Simulation summary

r2SCAN gives In4AlAs4Sb in R3m (+2.25% shear strain between [1-100] and [11-20]) a lowest optical phonon at the zone centre (negative if imaginary) of 32.08 cm⁻¹.
PBEsol gives aluminum phosphate in P21 (-1.2% biaxial strain in the (001) plane) a volume of 15.5 Å³ per atom. As measured, unstrained AlPO4 (P3221) has a volume of 12.88 Å³/atom (298 K, diffraction).
r2SCAN predicts that Mo3Pb in Pm-3n (on the lattice of Mo3Sn) has a lowest optical phonon at the zone centre (negative if imaginary) of 79.23 cm⁻¹.
r2SCAN predicts that Sr2Ca4TeSeS4 in C2 has a calculated band gap of 2.37 eV.